- monoclinic LiAg23RuSb7O32 in No. 5: r²SCAN (remark: the magnetic order is undecided) maximum local magnetic moment 1.45 μB, saturation magnetisation μ_0M_s 0.04 T, energetic preference for ferromagnetism over the lowest-lying alternative ordering 0.0 meV per magnetic atom
- monoclinic CuGa3V4O16 in No. 10: r2SCAN+U maximum local magnetic moment 1.02 μB, saturation magnetisation μ_0M_s 0.00 T, energetic preference for ferromagnetism over the lowest-lying alternative ordering -10 meV per magnetic atom
- WCoIr2 in Cmcm: r²SCAN maximum local magnetic moment 1.57 μB, saturation magnetisation μ_0M_s 0.00 T, abs((N_↑ − N_↓)/(N_↑ + N_↓)) at EF 0.00 %, energetic preference for ferromagnetism over the lowest-lying alternative ordering -48 meV per magnetic atom
- monoclinic titanium diantimonide (TiSb2) in No. 12: r2SCAN+rVV10 (remark: the magnetic order is undecided) maximum local magnetic moment 0.18 μB, saturation magnetisation μ_0M_s 0.02 T, abs((N_↑ − N_↓)/(N_↑ + N_↓)) at EF 24 %, energetic preference for ferromagnetism over the lowest-lying alternative ordering 0.0 meV per magnetic atom
- tetragonal LiGdOSe in No. 129: r²SCAN maximum local magnetic moment 6.85 μB, saturation magnetisation μ_0M_s 0.00 T, energetic preference for ferromagnetism over the lowest-lying alternative ordering -5 meV per magnetic atom
- orthorhombic Ni4(Se2O7)(SeO4)3 in No. 38: r2SCAN+U+rVV10 maximum local magnetic moment 1.72 μB, saturation magnetisation μ_0M_s 0.00 T, energetic preference for ferromagnetism over the lowest-lying alternative ordering -9 meV per magnetic atom
- trigonal Mo2CCl2 in No. 164: r2SCAN+rVV10 maximum local magnetic moment 0.77 μB, saturation magnetisation μ_0M_s 0.00 T, energetic preference for ferromagnetism over the lowest-lying alternative ordering -56 meV per magnetic atom
- monoclinic Co5Pt4 in No. 12: r²SCAN maximum local magnetic moment 2.15 μB, saturation magnetisation μ_0M_s 1.10 T, abs((N_↑ − N_↓)/(N_↑ + N_↓)) at EF 61 %, energetic preference for ferromagnetism over the lowest-lying alternative ordering 29 meV per magnetic atom
- tetragonal Ti3Fe9Al4 in No. 123: r²SCAN maximum local magnetic moment 2.58 μB, saturation magnetisation μ_0M_s 0.93 T, abs((N_↑ − N_↓)/(N_↑ + N_↓)) at EF 28 %
- orthorhombic chromium tantalate (CrTaO4) in No. 60: r²SCAN maximum local magnetic moment 2.34 μB, saturation magnetisation μ_0M_s 0.00 T, energetic preference for ferromagnetism over the lowest-lying alternative ordering -48 meV per magnetic atom
- cubic MnIrTe in No. 216: r²SCAN maximum local magnetic moment 3.97 μB, saturation magnetisation μ_0M_s 0.81 T, abs((N_↑ − N_↓)/(N_↑ + N_↓)) at EF 81 %, energetic preference for ferromagnetism over the lowest-lying alternative ordering 19.3 meV per magnetic atom
- orthorhombic MnP in Pnma: r²SCAN maximum local magnetic moment 2.25 μB, saturation magnetisation μ_0M_s 0.00 T, abs((N_↑ − N_↓)/(N_↑ + N_↓)) at EF 0.00 %, energetic preference for ferromagnetism over the lowest-lying alternative ordering -26 meV per magnetic atom; vs experiment: ordered moment = 1.29 μB (for Mn), saturation moment per atom = 0.65 μB (saturation moment per Mn atom)
- rhombohedral ThCo3 in No. 166: r²SCAN (remark: the magnetic order is undecided) maximum local magnetic moment 1.55 μB, saturation magnetisation μ_0M_s 0.64 T, abs((N_↑ − N_↓)/(N_↑ + N_↓)) at EF 34 %, energetic preference for ferromagnetism over the lowest-lying alternative ordering 2 meV per magnetic atom
- tetragonal SrLa2Co2ThO8 in No. 125: HSE maximum local magnetic moment 2.47 μB, saturation magnetisation μ_0M_s 0.00 T, energetic preference for ferromagnetism over the lowest-lying alternative ordering -67 meV per magnetic atom
- orthorhombic Ni2Ir3Zn3 in No. 65: r²SCAN (remark: the magnetic order is undecided) maximum local magnetic moment 0.30 μB, saturation magnetisation μ_0M_s 0.09 T, abs((N_↑ − N_↓)/(N_↑ + N_↓)) at EF 15 %, energetic preference for ferromagnetism over the lowest-lying alternative ordering 2 meV per magnetic atom
- triclinic Na5Fe6O12 in No. 2: r2SCAN+U+rVV10 (remark: the magnetic order is undecided) maximum local magnetic moment 4.02 μB, saturation magnetisation μ_0M_s 0.42 T, abs((N_↑ − N_↓)/(N_↑ + N_↓)) at EF 100 %, energetic preference for ferromagnetism over the lowest-lying alternative ordering -4 meV per magnetic atom
- monoclinic Rb2GdYO4 in No. 10: r2SCAN+rVV10 maximum local magnetic moment 6.86 μB, saturation magnetisation μ_0M_s 0.00 T, energetic preference for ferromagnetism over the lowest-lying alternative ordering -2 meV per magnetic atom
- clinopyroxene NaCrGe2O6: r2SCAN+U (remark: the magnetic order is undecided) maximum local magnetic moment 2.43 μB, saturation magnetisation μ_0M_s 0.31 T, energetic preference for ferromagnetism over the lowest-lying alternative ordering 0.0 meV per magnetic atom
- tetragonal Cu2RhSiSe4 in No. 121: HSE maximum local magnetic moment 1.67 μB, saturation magnetisation μ_0M_s 0.00 T, energetic preference for ferromagnetism over the lowest-lying alternative ordering -92 meV per magnetic atom
- Sr15Cu(O2)16 in C2/m: r2SCAN0 (remark: the magnetic order is undecided) maximum local magnetic moment 0.74 μB, saturation magnetisation μ_0M_s 0.02 T
- triclinic Sr15Co2Sc2Ti6O35 in No. 1: r²SCAN (remark: the magnetic order is undecided) maximum local magnetic moment 1.41 μB, saturation magnetisation μ_0M_s 0.06 T, energetic preference for ferromagnetism over the lowest-lying alternative ordering 0.0 meV per magnetic atom
- Ni5Pt3 in Immm: r²SCAN maximum local magnetic moment 0.92 μB, saturation magnetisation μ_0M_s 0.62 T, abs((N_↑ − N_↓)/(N_↑ + N_↓)) at EF 79 %, energetic preference for ferromagnetism over the lowest-lying alternative ordering 44 meV per magnetic atom
- MgFeIr in P4/nmm: r²SCAN (remark: the magnetic order is undecided) maximum local magnetic moment 3.13 μB, saturation magnetisation μ_0M_s 0.89 T, abs((N_↑ − N_↓)/(N_↑ + N_↓)) at EF 4 %, energetic preference for ferromagnetism over the lowest-lying alternative ordering 4 meV per magnetic atom
- orthorhombic La37Ga36 in No. 71: r2SCAN+rVV10 (remark: the magnetic order is undecided) maximum local magnetic moment 0.20 μB, saturation magnetisation μ_0M_s 0.03 T, abs((N_↑ − N_↓)/(N_↑ + N_↓)) at EF 26 %
- tetragonal CaCo3As8O16 in No. 117: r2SCAN+U maximum local magnetic moment 2.61 μB, saturation magnetisation μ_0M_s 0.00 T, energetic preference for ferromagnetism over the lowest-lying alternative ordering -4 meV per magnetic atom
- tetragonal RbKLi2Mn4As4 in No. 129: r²SCAN maximum local magnetic moment 4.06 μB, saturation magnetisation μ_0M_s 0.00 T, energetic preference for ferromagnetism over the lowest-lying alternative ordering -388 meV per magnetic atom
- TlBa6Ru4NbO18 in P-3m1: r2SCAN+rVV10 maximum local magnetic moment 1.29 μB, saturation magnetisation μ_0M_s 0.00 T, energetic preference for ferromagnetism over the lowest-lying alternative ordering -37 meV per magnetic atom
- rhombohedral Zr2Fe3Al in No. 166: r²SCAN maximum local magnetic moment 2.42 μB, saturation magnetisation μ_0M_s 0.00 T, abs((N_↑ − N_↓)/(N_↑ + N_↓)) at EF 0.00 %, energetic preference for ferromagnetism over the lowest-lying alternative ordering -10 meV per magnetic atom
- triclinic YZr4O9 in No. 1: r2SCAN+rVV10 (remark: the magnetic order is undecided) maximum local magnetic moment 0.16 μB, saturation magnetisation μ_0M_s 0.07 T, energetic preference for ferromagnetism over the lowest-lying alternative ordering 0.0 meV per magnetic atom
- cubic LiZr3Zn2N in No. 227: r²SCAN maximum local magnetic moment 0.19 μB, saturation magnetisation μ_0M_s 0.17 T, abs((N_↑ − N_↓)/(N_↑ + N_↓)) at EF 29 %, energetic preference for ferromagnetism over the lowest-lying alternative ordering 10 meV per magnetic atom
- monoclinic Ca5N3 in No. 15: r2SCAN+rVV10 (remark: the magnetic order is undecided) maximum local magnetic moment 0.05 μB, saturation magnetisation μ_0M_s 0.05 T, abs((N_↑ − N_↓)/(N_↑ + N_↓)) at EF 49 %
- VGeSi in P3212: r²SCAN (remark: the magnetic order is undecided) maximum local magnetic moment 0.30 μB, saturation magnetisation μ_0M_s 0.09 T, abs((N_↑ − N_↓)/(N_↑ + N_↓)) at EF 26 %, energetic preference for ferromagnetism over the lowest-lying alternative ordering 3 meV per magnetic atom